1. Nd₄SrSi₃O₁₃ [P6₃]: r²SCAN volume 13.5 Å³/atom
2. Nb₂HfScC₄ [R3̄m]: r²SCAN volume 11.8 Å³/atom
3. In₆Cu₆Lu [Immm]: r²SCAN volume 17.2 Å³/atom
4. VCaSi₂O₆ [C2/c]: r2SCAN+U+rVV10 volume 11.2 Å³/atom
5. Ru₂MgSc₃ [P4/mmm]: PBEsol volume 18.4 Å³/atom
6. TiY₄N₄ [I4/m]: r²SCAN volume 15.2 Å³/atom
7. Ca5Al2Bi6 [Pbam]: r²SCAN volume 31.1 Å³/atom
8. Sn₂Ni₂Ac [Fddd]: r²SCAN volume 22.0 Å³/atom
9. brannerite-type magnesium metavanadate [C2/m]: r2SCAN+U volume 11.2 Å³/atom; vs measured: volume = 11.28 Å³/atom (diffraction)
10. Sc₆O₅ [C2/m]: r²SCAN volume 12.1 Å³/atom
11. Cu₅SrP₃ [Cmcm]: r²SCAN volume 15.1 Å³/atom
12. Y₄Sr₃O₉ [R32]: r²SCAN volume 16.1 Å³/atom
13. CoFe₃Nb₂ [P6₃/mmc]: r²SCAN volume 13.6 Å³/atom
14. Ge3Te4 [R-3m]: r2SCAN+rVV10 volume 27.2 Å³/atom
15. La₂CN₃Cl [Cmmm]: r2SCAN+rVV10 volume 18.0 Å³/atom; vs measured: volume = 18.23 Å³/atom (293 K, diffraction)
16. Cu₂Ca₃O₅ [Immm]: r²SCAN volume 12.1 Å³/atom
17. W₂GdRbO₈ [C2/c]: r2SCAN+U volume 13.6 Å³/atom; vs measured: volume = 13.53 Å³/atom (293 K, diffraction)
18. In₃Mg₂Y [P4/mmm]: r²SCAN volume 23.5 Å³/atom
19. Mg₄TeSe₂S [R3̄m]: r2SCAN+rVV10 volume 20.9 Å³/atom
20. AuRhTa₆ [Pm3̄]: r²SCAN volume 17.3 Å³/atom
21. Mn₅O₈ [C2/m]: r²SCAN volume 10.3 Å³/atom; vs measured: volume = 10.42 Å³/atom (diffraction)
22. Ni3Sn [Pmmn]: r²SCAN volume 12.5 Å³/atom; vs measured: Ni3Sn (Fm-3m): volume = 13.37 Å³/atom (diffraction)
23. KGe₂N₃ [Cmc2₁]: r2SCAN+rVV10 volume 13.0 Å³/atom
24. Cu₄Gd₃P₄O₂ [I4/mmm]: r2SCAN+U volume 15.5 Å³/atom